{"compound": "zinc-blende CdTe", "space_group": "F-43m", "system": "-1% uniaxial strain along [111]", "experiment": "unstrained CdTe (F-43m): electronic permittivity 7.1, refractive index 2.74 (at 1550 nm)", "method": "DFT (PBEsol)", "remark": "doubtful", "average ε∞": 9.482, "orientationally averaged refractive index in the long-wavelength limit": 3.079}
{"compound": "cubic KF", "space_group": "Fm-3m", "experiment": "electronic permittivity 1.85, refractive index 1.352 (single crystal, at 589 nm, 298 K)", "method": "r2SCAN+D3(BJ)-ATM", "average ε∞": 1.944, "orientationally averaged refractive index in the long-wavelength limit": 1.395, "optical birefringence (extraordinary minus ordinary)": 0.000}
{"compound": "rhombohedral CsGeI3", "space_group": "R3m", "method": "DFT (PBEsol)", "remark": "doubtful", "average ε∞": 7.989, "orientationally averaged refractive index in the long-wavelength limit": 2.826}
{"compound": "rhombohedral CSi13", "space_group": "R3", "method": "DFT (PBEsol)", "remark": "doubtful", "average ε∞": 14.04, "orientationally averaged refractive index in the long-wavelength limit": 3.747}
{"compound": "orthorhombic TiSiO4", "space_group": "Cmmm", "system": "+1.5% biaxial strain in the (001) plane, other dimensions held", "method": "DFT (PBEsol)", "remark": "doubtful", "average ε∞": 5.805}
{"compound": "trigonal ScIn2AlN4", "space_group": "P3m1", "method": "DFT (PBEsol)", "remark": "doubtful", "average ε∞": 6.936, "orientationally averaged refractive index in the long-wavelength limit": 2.634}
{"compound": "hexagonal ScMg2Se3F", "space_group": "P-6m2", "system": "-3% biaxial strain in the (0001) plane", "method": "DFT (PBEsol)", "remark": "doubtful", "average ε∞": 8.028, "orientationally averaged refractive index in the long-wavelength limit": 2.833}
{"compound": "rhombohedral TiSiC2", "space_group": "R3m", "system": "on the lattice of ZrSiC2", "method": "DFT (PBEsol)", "remark": "doubtful", "average ε∞": 13.56, "orientationally averaged refractive index in the long-wavelength limit": 3.683}
{"compound": "trigonal TiSi5C6", "space_group": "P3m1", "method": "DFT (PBE)", "remark": "doubtful", "average ε∞": 9.233, "orientationally averaged refractive index in the long-wavelength limit": 3.039}
{"compound": "oldhamite (CaS)", "method": "DFT (PBEsol)", "average ε∞": 5.211, "orientationally averaged refractive index in the long-wavelength limit": 2.283, "optical birefringence (extraordinary minus ordinary)": 0.000}
{"compound": "Sc4AlInN6", "space_group": "Pm", "method": "DFT (PBEsol)", "remark": "doubtful", "average ε∞": 9.213}
{"compound": "cubic BaZrO3", "space_group": "Pm-3m", "experiment": "electronic permittivity 4", "method": "DFT (PBEsol)", "average ε∞": 4.918}